r2SCAN meta-GGA gives InPd3Na2 (space group R-3m) a formation energy of -0.4 eV per atom.
r2SCAN meta-GGA predicts that TbTe (space group Fm-3m) has a formation energy of -1.5 eV per atom. Experiment gives it a formation enthalpy of -340 kJ/mol (powder, 298 K, EMF of concentration cells).
DFT (PBEsol) predicts that Al2AuMg (space group Cmcm) has a formation energy of -0.4 eV per atom.
r2SCAN+rVV10 gives Mg5Hg4Sb (space group P4/mmm) a formation energy of -0.2 eV per atom.
r2SCAN meta-GGA gives Al4Sc3CaLi2 (space group P4/mmm) a formation energy of -0.3 eV per atom.
r2SCAN meta-GGA predicts that Ca2BCN (space group Cm) has a formation energy of -0.8 eV per atom.
r2SCAN+rVV10 predicts that InHg2CsF6 (space group I-4) has a formation energy of -2.1 eV per atom.
optB86b-vdW gives NbOBr2 (space group C2) a formation energy of -1.6 eV per atom.
r2SCAN meta-GGA gives IrReHf2 (space group P4/mmm) a formation energy of -0.8 eV per atom.
HSE06+D3 gives MoSeS (space group P-6m2) a formation energy of -0.8 eV per atom.
r2SCAN meta-GGA predicts that Mg2Pd5Zn3 (space group P4/mmm) has a formation energy of -0.6 eV per atom.
r2SCAN meta-GGA gives Sn2VTi3N2 (space group P3m1) a formation energy of -1.0 eV per atom.
r2SCAN meta-GGA predicts that Cs3AsO4 (space group I-42m) has a formation energy of -1.8 eV per atom. In the lab, Cs3AsO4 (phase not stated) shows a formation enthalpy of -1668.5 kJ/mol (298.15 K).
r2SCAN meta-GGA gives KF3 (space group I4/mcm) a formation energy of -1.5 eV per atom.
r2SCAN meta-GGA gives NaSmC2O6 (space group R-3) a formation energy of -2.2 eV per atom.
r2SCAN+rVV10 gives NaTi2S4 (space group P2/m) a formation energy of -1.6 eV per atom.
r2SCAN meta-GGA gives Li2Na2CsCl5 (space group Amm2) a formation energy of -2.1 eV per atom.
DFT (PBEsol) predicts that Al2Cu2Ca (space group I4/mmm) has a formation energy of -0.3 eV per atom.
r2SCAN meta-GGA predicts that GaZnCuSc (space group F-43m) has a formation energy of -0.3 eV per atom.
r2SCAN meta-GGA predicts that Al2IrMn (space group I4/mmm) has a formation energy of -0.7 eV per atom.
r2SCAN+rVV10 gives BiHgCs (space group P63/mmc) a formation energy of -0.4 eV per atom.
HSE06 hybrid DFT predicts that elpasolite BiNaRb2F6 has a formation energy of -2.7 eV per atom.
r2SCAN meta-GGA gives PbLi2 (space group I4/mmm) a formation energy of -0.4 eV per atom.
r2SCAN+rVV10 predicts that AlTeI (space group P63mc) has a formation energy of -0.6 eV per atom.
r2SCAN meta-GGA gives ReDyB2 (space group Pnma) a formation energy of -0.6 eV per atom.
r2SCAN+rVV10 predicts that TiK2O2F2 (space group P21/m) has a formation energy of -3.1 eV per atom.
r2SCAN+rVV10 predicts that MnGeTe2 (space group P4/mmm) has a formation energy of -0.3 eV per atom.
r2SCAN meta-GGA gives DyBiThO2 (space group P4/nmm) a formation energy of -2.9 eV per atom.
r2SCAN+rVV10 predicts that KNaTe3 (space group Pmmn) has a formation energy of -0.8 eV per atom.
DFT (PBEsol) gives tetragonal WCaO4 a formation energy of -2.7 eV per atom. When it is measured, the formation enthalpy is -392.5 kcal/mol (298 K).
r2SCAN+rVV10 gives CaAcN2H (space group R3m) a formation energy of -1.1 eV per atom.
r2SCAN meta-GGA predicts that Sr2LiGe3 (space group P6/mmm) has a formation energy of -0.6 eV per atom.